First-principles data

Within PET-MAD-S 1.6+D3(BJ) (machine-learned potential), NaYF4 in R-3m is found to have an E_f of -4.0 eV/atom. In experiments on NaYF4 (alloy, P-6), the formation enthalpy is -2311 kJ/mol (298 K, oxide melt solution calorimetry).
rhombohedral KRb₃SeS₄ in R3m was studied in MACE-MPA-0 (machine-learned potential), where its E_f equals -0.7 eV/atom.